{"compound": "hexagonal SnGaZr₄N₂", "space_group": "P6̄m2", "method": "MACE-MPA-0 (machine-learned potential)", "ΔE_f [eV atom⁻¹]": -1.15}
{"compound": "FePt", "space_group": "Pmma", "method": "HSE", "ΔE_f [eV atom⁻¹]": -0.47, "observed": "FePt (P4/mmm): formation enthalpy -46 kJ/mol (high-temperature direct synthesis calorimetry)"}